Computed values

Calculations on a film, in (11-20) orientation, of ordered Cs<sub>0.5</sub>Rb<sub>0.5</sub>I (about 11 Å thick ({110} on the underlying cubic axes), with Na for the outermost Rb) with DFT-LDA yield a conduction band minimum below the vacuum level of 2.5 eV.

Calculations on the NbMo<sub>5</sub>(010) surface (space group Cmmm, no. 65) (13.3 Å film) with DFT (PBE) yield a D(E) averaged from about 0.2 eV below to about 0.2 eV above E<sub>F</sub> of 0.693 states/eV per atom.

Calculations on the SnSeS(110) surface (space group Imma, no. 74) (10.6 Å film) with HSE06@PBE yield a computed bandgap of 1.3 eV. In experiments on SnSeS (alloy, P-3m1), the band gap is 1.59 eV (nanostructure, diffuse reflectance).

Calculations on Li<sub>2</sub>MnFeAs<sub>2</sub>O<sub>8</sub> (space group Pmc2<sub>1</sub>, no. 26) with WC (remark: not the ground state) yield a net magnetization of 0.6 μB per atom.

With DFT (PBEsol), we obtain for SrBiSbO<sub>6</sub> (space group P312, no. 149) an electron effective mass of 0.43 m₀.

Calculations on a film, in (0001) orientation, of Sc<sub>2</sub>O<sub>3</sub> (about 7 Å thick, with Se for the outermost O) with WC yield a D(E) averaged from about 0.2 eV below to about 0.2 eV above E<sub>F</sub> of 0.653 states/eV per atom.

With DFT (PBE), we obtain for the PtPdAuIn(110) surface (space group Pmm2, no. 25) (9.5 Å film) a computed bandgap of 0.0 eV.

Calculations on a neutral Sb-on-Ga antisite in GaAl4Sb5 (space group Cm) (50-atom cell, from the pure elements) with PET-OMAD-S (machine-learned potential) yield a formation energy of 1.1 eV.

Calculations on the (001) surface of beta-TaNO (space group P21/c) (5.1 Å film) with DFT (PBE) yield an ionization energy of 6.8 eV.

With DFT (PBEsol), we obtain for the (11-20) surface of KBrF6 (space group R-3) (3.8 Å film) a computed E<sub>g</sub> (direct) of 3.848 eV.

Calculations on WCTe (space group Cmc2<sub>1</sub>, no. 36) with PBE+D3(BJ) yield an E<sub>form</sub> of 0.6 eV/atom.

With PBE+D3(BJ), we obtain for PbSn<sub>3</sub>O<sub>4</sub> (space group Amm2, no. 38) a computed bandgap of 0.2 eV.